In experiments on unstrained La2O2Se (P-3m1), the volume is 20.44 Å³/atom (diffraction). With GGA-PBEsol, we obtain for La2O2Se (lanthanum oxyselenide) in P-3m1 (-3% biaxial strain in the (0001) plane) a volume of 20 Å³/atom. Calculations on the Co-Cu compound Co3Cu in C2/m with MACE-MPA-0 (machine-learned potential) yield a bulk modulus of 184 GPa. Calculations on ZnSn2GeO4 in Cm with GGA-PBE yield a lattice constant a of 5.491 Å, a lattice constant b of 5.458 Å, a lattice constant c of 9.426 Å, a density of 5.343 g/cm³, a mean distance to the nearest neighbour of 2.055 Å and a β of the conventional cell of 104.8 °. Calculations on 2H-InCuO2 (at 3 GPa) with GGA-PBE (remark: doubtful) yield a lattice constant c of 11.65 Å. When LiBSiO4 (I-4) is measured, a = 4.379, c = 6.778 Å (single crystal, single-crystal diffraction). Calculations on LiBSiO4 in I-4 with GGA-PBE yield a density of 2.681 g/cm³, a mean distance to the nearest neighbour of 1.585 Å, a lattice constant a of 4.441 Å, a lattice constant c of 6.899 Å and a mean distance from the Si site to its 4 nearest neighbours of 1.646 Å. Calculations on ordered MoS1.5Se0.5 in Pmm2 (+3.6% biaxial strain in the (010) plane) with r²SCAN+rVV10 (remark: doubtful: the gap is so narrow that the bands may be inverted) yield a hole mass (harmonic mean over directions) of 0.596 m_e. With GGA-PBEsol, we obtain for ordered Ge0.25Si0.75O2 in P-4 (+2.4% biaxial strain in the (001) plane) (remark: doubtful) a hole mass (harmonic mean over directions) of 4.118 m_e. Calculations on Hf3Zr3SiC2N3 in Cm (-0.8% biaxial strain in the (001) plane) with GGA-PBEsol yield a longest distance from C to its first shell of neighbours of 2.370 Å and a strain normal to the (001) plane of 0.599 %. Calculations on CdZnSSe in P3m1 (+3.6% uniaxial strain along [0001]) with PBE+D3(BJ) yield a volume of 24 Å³/atom. In the lab, ScN (Fm-3m) shows a highest zone-centre phonon of 340.7 cm⁻¹ (film, spectroscopic ellipsometry). Calculations on rock-salt ScN in Fm-3m with GGA-PBE (remark: without LO-TO splitting) yield a highest zone-center phonon frequency of 281 cm-1. As measured, CaMgSi2O6 (C2/c) has a refractive index of 1.695 (powder, white light). With r2SCAN meta-GGA, we obtain for diopside (CaMgSi2O6) in C2/c a lowest optical phonon at the zone centre (negative if imaginary) of 113.8 cm⁻¹, a mean electronic relative permittivity of 2.854 and a long-wavelength refractive index (mean over directions) of 1.689. Calculations on scandium gallium aluminum nitride (ScGaAlN3) in I4mm (-3% uniaxial strain along [110]) with GGA-PBE yield a hole mass (harmonic mean over directions) of 0.322 m_e, an energy relative to the unstrained cell of 8.188 meV/atom and a uniaxial stress, positive in tension of -8.976 GPa. Calculations on NbSi3C3Sn in Cm (on the lattice of GeSi3C3Sn) with GGA-PBEsol yield a mean distance to the nearest neighbour of 2.029 Å and a mean distance from the Nb site to its 4 nearest neighbours of 2.394 Å. Calculations on lead titanium zirconium oxide (Pb3TiZr2O9) in Cmmm (at 6 GPa) with r2SCAN meta-GGA (remark: doubtful) yield a hole mass (harmonic mean over directions) of 0.498 m_e. With PBE0@PBE, we obtain for MgZn7O8 in Pm a calculated smallest direct gap of 3.475 eV. With HSE03, we obtain for lanthanum yttrium aluminum oxide (La2YAlO6) in Pm a calculated smallest direct gap of 4.586 eV.